First-principles data

Cr23C6 in Fm-3m | BEEF-vdW | energy of formation -0.04 eV/atom; vs lab value: formation enthalpy -87.2 kcal/mol, or -0.13 eV/atom (298 K)
B2 AlFe | r²SCAN0 | energy of formation -0.20 eV/atom; vs lab value: formation enthalpy -50 kJ/mol, or -0.26 eV/atom (thermochemical measurement)